Calculated properties

AlGaIn2N4 in Pc (-1.6% (001) biaxial strain) was studied in GGA-PBEsol, where its E_strained − E_unstrained equals 8.094 meV per atom and its average in-plane stress (tensile positive) equals -5.989 GPa.
GeN2OSi in P2_1 (+0.75% (100) biaxial strain) was studied in revPBE+D3(BJ)-ATM, where its direction-averaged hole mass m_h (harmonic mean) equals 1.926 m0, its E_strained − E_unstrained equals 0.916 meV per atom and its average in-plane stress (tensile positive) equals 1.583 GPa.
In the lab, NaPt2 (Fd-3m) shows a volume of 17.45 Å³/atom (diffraction). C15 NaPt2 in Fd-3m was studied in PET-OMAD-S (machine-learned potential), where its atomic volume equals 17.4 A^3/atom.
Within GGA-PBE, BLiS2 in R3m is found to have a formation energy per atom of -0.53 eV/atom.